Simulation summary

[PBE] orthorhombic lithium niobate (LiNbO₃) (Pnma): heat of formation = -2.43 eV per atom; vs lab value: LiNbO3 (R3c): formation enthalpy = -1338 kJ/mol
[r2SCAN+U+rVV10] orthorhombic lithium manganese(III) oxide (LiMnO₂) (Pnnm): heat of formation = -2.12 eV per atom; vs lab value: LiMnO2 (Pmmn): formation enthalpy = -839.4 kJ/mol (powder, 300 K)
[HSE06] monoclinic thallium thulium bismuth telluride Tl₅Tm₂Bi₃Te₁₀ (C2/m) (remark: 4f levels left out): calculated VBM–CBM gap = 0.92 eV
[r2SCAN] Rb3Pt4In3 (Cmmm): heat of formation = -0.35 eV per atom
[r2SCAN] ThU2Sb2N3 (P4/nmm): density ρ = 9.95 g/cm3, ΔE vs. competing phases = 63 meV/atom, atomization energy per atom = 5.96 eV per atom, Fermi-level density of states = 0.57 per eV per atom
[r2SCAN+U] LiMnMo2O8 (C2/m): calculated min. direct gap = 1.54 eV
[r2SCAN+U] tetragonal copper cobalt fluoride CuCoF₆ (I4/m): heat of formation = -1.89 eV per atom
[HSE06] monoclinic calcium lead iridium oxide Ca₂PbIrO₆ (P2₁): volume = 13.3 Å³ per atom
[r2SCAN] trigonal U₃N₂S (P-3m1) (remark: the magnetic order is undecided): net spin moment = 0.00 μB per atom
[a test of r2SCAN's magnetic order (no splitting calculated)] monoclinic copper(II) chloride (CuCl₂) (P2₁/c): HSE06-calculated average altermagnetic (AM) splitting of opposite-spin bands = 0.000 eV
[r2SCAN] orthorhombic cesium iron oxide CsFeO₂ (Pnma): volume = 18.6 Å³ per atom
[r2SCAN] beta-NiZn (Pm-3m) (remark: the magnetic order is undecided): largest local moment = 0.21 μ_B, saturation magnetization = 0.10 T, spin polarization ratio at the Fermi energy (absolute value) = 11 %, energy by which FM order is favored over the best competing order = 4 meV per magnetic atom